First-principles data

With r²SCAN+D4, we obtain for GeS (space group P4/nmm, no. 129) a theoretical min. direct gap of 0.64 eV. In experiments on GeS (Pnma), the smallest direct gap is 1.6 eV (single crystal, room-temperature absorption). Calculations on Rb2GeSe3 (space group C2/m, no. 12) with HSE06 yield a theoretical min. direct gap of 2.56 eV. Calculations on AlF3 (space group Pm-3m) with HSE06 yield a theoretical min. direct gap of 11.00 eV. As measured, AlF3 (R-3c) has a band gap of 11.0 eV (approximate value). Calculations on TlBiSb2O8 (space group C2, no. 5) with HSE06 yield a theoretical min. direct gap of 2.71 eV. Calculations on Sr3(BO3)As (space group P63/mmc, no. 194) with HSE06 yield a theoretical min. direct gap of 2.96 eV. With HSE06, we obtain for cristobalite-like GeSe2 (space group I-42d, no. 122) a theoretical min. direct gap of 2.71 eV. As measured, GeSe2 (P21/c) has a band gap of 2.5 eV (crystalline). Calculations on AgZn2GaSe4 (space group I-42m) with HSE06 yield a theoretical min. direct gap of 1.89 eV. With r²SCAN+rVV10, we obtain for Mn2TeI2 (space group P-3m1, no. 164) a theoretical min. direct gap of 2.09 eV. With HSE06, we obtain for TaOI2 (space group C2/m, no. 12) a theoretical min. direct gap of 1.86 eV. With HSE06, we obtain for NaTl2YCl6 (space group I4/m, no. 87) a theoretical min. direct gap of 5.22 eV. Calculations on MgIn2Se4 (space group Imma, no. 74) with HSE06+D3 yield a theoretical min. direct gap of 1.16 eV, a ρ of 5.49 g cm⁻³ and a decomposition energy (negative if stable) of -8 meV/atom. Calculations on CdInIO6 (space group P321) with HSE06+D3 yield a theoretical min. direct gap of 2.98 eV, a ρ of 6.58 g cm⁻³ and a decomposition energy (negative if stable) of -65 meV/atom. Calculations on WO2F2 (space group Fmm2, no. 42) with HSE06+D3 yield a theoretical min. direct gap of 5.72 eV, a ρ of 6.56 g cm⁻³ and a decomposition energy (negative if stable) of -22 meV/atom. With HSE06, we obtain for TlBiCl6 (space group P312, no. 149) a theoretical min. direct gap of 3.16 eV. With HSE06, we obtain for LiBiO3 (space group R-3, no. 148) a theoretical min. direct gap of 2.87 eV. In experiments on LiBiO3 (Pccn), the optical gap is 1.63 eV (diffuse reflectance). With HSE06, we obtain for Rb2Re3Se6 (space group C2/c, no. 15) a theoretical min. direct gap of 1.90 eV. Calculations on NaTaTe2 (space group P31m, no. 157) with HSE06 yield a theoretical min. direct gap of 0.97 eV. Calculations on orthorhombic LaInO3 (space group Pnma, no. 62) with HSE06 yield a theoretical min. direct gap of 4.31 eV. Calculations on InSbO4 (space group P-421m, no. 113) with HSE06 yield a theoretical min. direct gap of 2.63 eV. Calculations on Co4P6N12S (space group I-43m, no. 217) with HSE06 yield a theoretical min. direct gap of 4.22 eV. With r²SCAN, we obtain for NaBa2VO5 (space group Pnma, no. 62) a theoretical min. direct gap of 2.66 eV. Calculations on ZnBeS2 (space group R3m, no. 160) with HSE06 yield a theoretical min. direct gap of 4.53 eV. With HSE06, we obtain for BaSn3O4 (space group P-62c) a theoretical min. direct gap of 2.57 eV. Calculations on CaTiN2 (space group P4/nmm, no. 129) with HSE06 yield a theoretical min. direct gap of 1.94 eV. With r²SCAN, we obtain for Li4ZnBeO4 (space group I222, no. 23) a theoretical min. direct gap of 4.36 eV. With HSE06, we obtain for Zn3In2S4 (space group P-4m2, no. 115) a theoretical min. direct gap of 1.60 eV. Calculations on SrGaGeH (space group P3m1, no. 156) with HSE06 yield a theoretical min. direct gap of 1.38 eV. Calculations on TlLuO2Cl2 (space group P21/m, no. 11) with HSE06 yield a theoretical min. direct gap of 3.18 eV. Calculations on CuAlTe2 (space group P-4m2, no. 115) with r²SCAN yield a theoretical min. direct gap of 1.14 eV. Experimentally, CuAlTe2 (I-42d) has a band gap of 2.06 eV. Calculations on Pb2Cu2Ge3O9 (space group P-1) (no spin) with HSE06+D3 yield a theoretical min. direct gap of 2.67 eV and a ρ of 7.22 g cm⁻³. With HSE06, we obtain for Tl2CdCl4 (space group P21) a theoretical min. direct gap of 4.57 eV. Calculations on ReAlSi (space group P4/nmm, no. 129) with LDA yield a theoretical min. direct gap of 1.19 eV.